DFT results

Q: What does MACE-MPA-0+D3(BJ) (machine-learned potential) give for Li3SbO4 [P-43m]?
A: The single-crystal elastic constant C11 is 51.66 GPa, the single-crystal elastic constant C12 is 5.70 GPa and the single-crystal elastic constant C44 is -4.44 GPa.

Task: estimate the DFT-PBE result for rhombohedral bismuth titanium oxide (BiTiO3) [R3m, rhombohedral].
Answer: E_form -2.0 eV/atom

Q: What does DFT (LDA) give for tetragonal gallium aluminum antimonide (Ga4AlSb5) [I-4m2, tetragonal]?
A: The harmonic average of the effective mass of holes over crystal directions is 0.059 m_0, the modulus of rigidity (Hill average) is 34.09 GPa, the Young's modulus E in the Hill approximation is 85.03 GPa, the single-crystal elastic constant C11 is 107.2 GPa and the single-crystal elastic constant C12 is 20.82 GPa.

Task: estimate the DFT-PBE result for a 2D sheet of hafnium sulfide (HfS2) (+4% uniaxial strain along a shortest lattice vector).
Answer: valence band maximum below the vacuum level 6.4 eV

Q: What does PET-OMat-S (machine-learned potential) give for orthorhombic intermetallic ZrNbZn2 [Amm2, orthorhombic]?
A: The incompressibility is 110 GPa.

Q: What does PBE+D3(BJ) give for monoclinic CsLuS2O8 [C2/m, monoclinic] (+0.5% biaxial strain in the (100) plane)?
A: The strain energy per atom is 0.205 meV per atom and the ⟨σ∥⟩ (tension positive) is 0.219 GPa.

Task: estimate the DFT-PBE result for Ni.
Answer: lattice parameter a 3.520 Å, volumetric mass density 8.940 g cm⁻³ and mean NN distance 2.489 Å
Measurements on it find a = 3.524 Å (fcc, 298 K) and a density of 8.9 g/cm³ (fibre).

Task: estimate the DFT-PBEsol result for 8H-SiC (+3% biaxial strain in the (0001) plane, other dimensions held).
Answer: calculated smallest valence-to-conduction band gap at the same k-point 2.737 eV
In the lab, unstrained SiC (cubic, F-43m) shows a smallest direct gap of 6.0 eV (300 K).

Task: estimate the PET-MAD-S 1.6 (machine-learned potential) result for monoclinic Ti4CN3 [C2/m, monoclinic] (+1.6% uniaxial strain along [100], other dimensions held).
Answer: strain energy per atom 3.376 meV per atom and σ (uniaxial, tension positive) 6.928 GPa

Q: What does DFT-PBEsol give for trigonal chromium nickel selenide (CrNiSe2) [P-3m1, trigonal]?
A: The E_form is -0.3 eV/atom.

Task: estimate the DFT-PBE result for monoclinic NiPt3GeSi3 [Pm, monoclinic] (-3.6% biaxial strain in the (010) plane).
Answer: longest Ni bond length in the first coordination shell 2.937 Å and lattice strain perpendicular to the (010) planes 4.094 %

Task: estimate the DFT-PBE result for tetragonal tantalum titanium nitride (TaTiN2) [P4/mmm, tetragonal] (remark: doubtful).
Answer: density of states within about 0.2 eV of the Fermi energy 0.429 states/eV per atom

Task: estimate the DFT-PBE result for HfV2H4 [I41/a] (+2% biaxial strain in the (100) plane).
Answer: density of states within about 0.4 eV of the Fermi energy 0.501 states/eV per atom, strain energy per atom 4.641 meV per atom and ⟨σ∥⟩ (tension positive) 4.615 GPa

Q: What does DFT-PBE give for a sheet of BiScSe2Te?
A: The calculated smallest valence-to-conduction band gap at the same k-point is 1.049 eV.

Q: What does PBE+D3(BJ) give for AlB3N4 [Imm2] (at 3 GPa)?
A: The longest Al bond length in the first coordination shell is 1.693 Å and the volume change is -6.860 %.

Q: What does DFT-PBEsol give for Na2NiF6 [Fm-3m]?
A: The V/N is 12 Å3/atom.

Q: What does DFT-r2SCAN give for HfZrO4 [Pmmn] (+0.75% biaxial strain in the (001) plane)?
A: The lattice parameter a is 3.608 Å, the lattice parameter b is 3.609 Å, the cell length c is 10.37 Å, the volumetric mass density is 8.208 g cm⁻³, the mean NN distance is 2.071 Å and the shortest O–neighbor distance in the first coordination shell is 2.065 Å.

Task: estimate the PBE+D3(BJ) result for trigonal Ga2TeSe [P3m1, trigonal] (at 2 GPa) (remark: doubtful).
Answer: effective mass of electrons 0.07 m_0

Q: What does DFT-r2SCAN give for tetragonal Zn5S4Se [I-4m2, tetragonal]?
A: The lattice parameter a is 3.851 Å, the cell length c is 27.18 Å, the volumetric mass density is 4.402 g cm⁻³ and the mean NN distance is 2.349 Å.

Task: estimate the PBE+D3(BJ) result for trigonal W2SeTe3 [P-3m1, trigonal].
Answer: lattice parameter a 3.442 Å, cell length c 27.02 Å, volumetric mass density 9.932 g cm⁻³ and mean NN distance 2.664 Å

Task: estimate the DFT-PBEsol result for B2 FeRh [Pm-3m, cubic].
Answer: V/N 13 Å3/atom
When FeRh (Pm-3m) is measured, the volume is 13.41 Å³/atom (diffraction).

Q: What does PBE+D3(BJ) give for trigonal CdHgSeTe [P3m1, trigonal] (-3% biaxial strain in the (0001) plane, other dimensions held)?
A: The strain energy per atom is 18.50 meV per atom and the ⟨σ∥⟩ (tension positive) is -3.257 GPa.

Q: What does DFT-PBE give for orthorhombic CaMgAsI [Pmm2, orthorhombic]?
A: The V/N is 37 Å3/atom.

Q: What does MACE-MPA-0 (machine-learned potential) give for ZnAl2O4 spinel [Fd-3m] (-0.8% uniaxial strain along [001])?
A: The V/N is 10 Å3/atom.
Measurements on unstrained ZnAl2O4 (Fd-3m) find a volume of 9.46 Å³/atom (diffraction).

Task: estimate the DFT-PBEsol result for trigonal magnesium manganese zinc oxide (Mg3MnZn2O6) [P3m1, trigonal] (P3m1 order with 25% unlike pairs) (remark: not the ground state).
Answer: net magnetization 0.4 Bohr magnetons per atom

Q: What does DFT-PBE give for trigonal WReS3Se [P3m1, trigonal]?
A: The density of states within about 0.2 eV of the Fermi energy is 0.453 states/eV per atom, the spin polarization around the Fermi energy is 21.18 % and the largest on-site spin moment is 0.485 μ_B.

Q: What does DFT-PBE give for triclinic Li4GeO4 [P-1, triclinic] (remark: doubtful: it includes the strain energy of another functional's geometry)?
A: The E_form is -1.9 eV/atom.

Task: estimate the r2SCAN+rVV10 result for rhombohedral GeBi2As2I2 [R-3m, rhombohedral].
Answer: E_form -0.2 eV/atom

Task: estimate the DFT-PBE result for hexagonal Ca2Hg2CTe [P-6, hexagonal].
Answer: calculated electronic band gap 0.0 eV

Task: estimate the DFT-PBE result for rhombohedral nickel tin silicide (Ni4SnSi3) [R3, rhombohedral].
Answer: V/N 13 Å3/atom

Task: estimate the PET-OMat-S (machine-learned potential) result for B2 NiAl [Pm-3m, cubic].
Answer: V/N 12 Å3/atom
Measurements on it find a volume of 11.96 Å³/atom (diffraction).

Q: What does DFT-PBEsol give for MnNiSSe [Pmc21] (-1% uniaxial strain along [100])?
A: The density of states within about 0.2 eV of the Fermi energy is 0.431 states/eV per atom, the spin polarization around the Fermi energy is 76.85 % and the largest on-site spin moment is 3.334 μ_B.